First-principles data

DFT (r2SCAN) run on SD-Li2PNO2, C at the N position, doped with 12.5% carbon finished: calculated widest gap near the Fermi level = 4.039 eV, calculated gap between filled and empty levels = 1.845 eV
DFT-PBEsol run on orthorhombic tridymite (SiO2) in C222_1, #20, (110)-oriented surface, film thickness 4.4 Å finished: mean distance to the nearest neighbour = 1.632 Å, distance between the film's outermost nuclei = 2.264 Å, shortest distance between two atoms = 1.613 Å
PBE+D4 run on ordered In0.5Al0.5P in P3m1, #156, neutral Al antisite on the P site (next to 4 Al), supercell size: 32 atoms, reference: pure elements (remark: doubtful) finished: formation energy = 3.91 eV
HSE06+D3(BJ) run on Al2ScN3 in P6_3mc, #186 finished: calculated widest gap near the Fermi level = 4.460 eV, calculated gap between filled and empty levels = 4.460 eV
HSE06@PBE run on (11-20) Ca3S2Se surface in P-6m2, #187, film thickness 8.0 Å finished: calculated band gap = 3.17 eV
WC run on (0001) SnFe3 surface in P6_3/mmc, #194, film thickness 4.3 Å finished: work function = 4.39 eV
PBE+D3(BJ) run on Na3As-type Li3P, Cd at the Li position (9-fold site), 1-in-54 doping, with +2% equibiaxial strain parallel to (0001) (remark: doubtful) finished: net spin moment of the cell = 0.227 μB, largest spin moment on one atom = 0.014 μB
DFT-PBE run on (010) ordered Sn0.5Si0.5O2 surface in Cmmm, #65, film thickness 9.7 Å finished: ionization potential = 6.92 eV
DFT-PBEsol run on HfNi2Si2 in I4/mmm, (100) surface, 3.7 Å film finished: mean distance to the nearest neighbour = 2.317 Å, distance between the film's outermost nuclei = 2.396 Å, shortest distance between two atoms = 2.224 Å
DFT-PBE run on Al2O3 in R-3, (11-20) surface, 7.2 Å film finished: electron affinity = 3.59 eV [measured: Al2O3 (phase not stated): electron affinity = 1 eV]
DFT-PBE run on ZrRbCsCl6 in F-43m, #216, neutral interstitial Li, simulation box of 36 atoms finished: largest shift of a host atom = 0.107 Å
DFT-PBE run on (10-10) omega-Ti surface, film thickness 5.1 Å finished: surface energy = 2.15 J/m² [measured: Ti (P63/mmc): mean surface energy = 1.7 J/m²]
PET-OMat-S (machine-learned potential) run on LiGaS2 in Pna21 finished: volume = 20.5 Å³ per atom [measured: volume = 20.01 Å³/atom (diffraction)]
DFT-PBEsol run on Ga5N2Sb2As in C2, #5 finished: mean distance from As to its 4 nearest neighbours = 2.492 Å, mean distance from Sb to its 4 nearest neighbours = 2.603 Å
DFT (LDA) run on WNb3Si8 in Immm, #71 finished: density of states within about 0.4 eV of the Fermi level = 0.288 states/eV per atom
DFT-PBEsol run on ordered Zr0.5Ti0.5H in Pmmm, #47, neutral Zr antisite on the Ti site, supercell size: 32 atoms, reference: pure elements finished: formation energy = -0.06 eV
DFT (LDA) run on β-Si3N4 (remark: doubtful: it includes the strain energy of another functional's geometry) finished: formation energy = -1.49 eV per atom [measured: formation enthalpy = -828 kJ/mol (powder, 298.15 K, fluorine combustion calorimetry)]
DFT-PBE run on CaLi4B2O6 in Pnnm, #58 finished: lattice constant a = 8.130 Å, lattice constant b = 9.318 Å, lattice constant c = 3.505 Å, density = 2.319 g/cm³, mean distance to the nearest neighbour = 1.643 Å, mean distance from Ca to its 6 nearest neighbours = 2.377 Å [measured: a = 8.095 Å (powder, diffraction, on the paper's own axes)]
HSE06@PBE run on PbCsBr3 in I4/mcm, #140 finished: calculated band gap = 2.51 eV
PBE0@PBE run on ordered W0.5Mo0.5S2 in Pmma, #51, sheet, 2 monolayers finished: electron affinity = 3.48 eV
HSE06+D3(BJ) run on (11-20) ordered AlP0.75As0.25 surface in R3m, #160, film thickness 7.9 Å finished: ionization potential = 6.11 eV
rVV10 run on ZrHfS3Te in Cm, #8, sheet, layer number N = 1 finished: density of states within about 0.2 eV of the Fermi level = 0.134 states/eV per atom
DFT (r2SCAN) run on Ni in Fm-3m finished: density of states within about 0.4 eV of the Fermi level = 1.202 states/eV per atom, spin polarisation near the Fermi level = -77.39 %, largest spin moment on one atom = 0.749 μB [measured: ordered moment = 0.6 μB (fcc, for Ni, 0 K, neutron diffraction)]
DFT-PBEsol run on SnPbI2Br2, sheet finished: ionization potential = 6.09 eV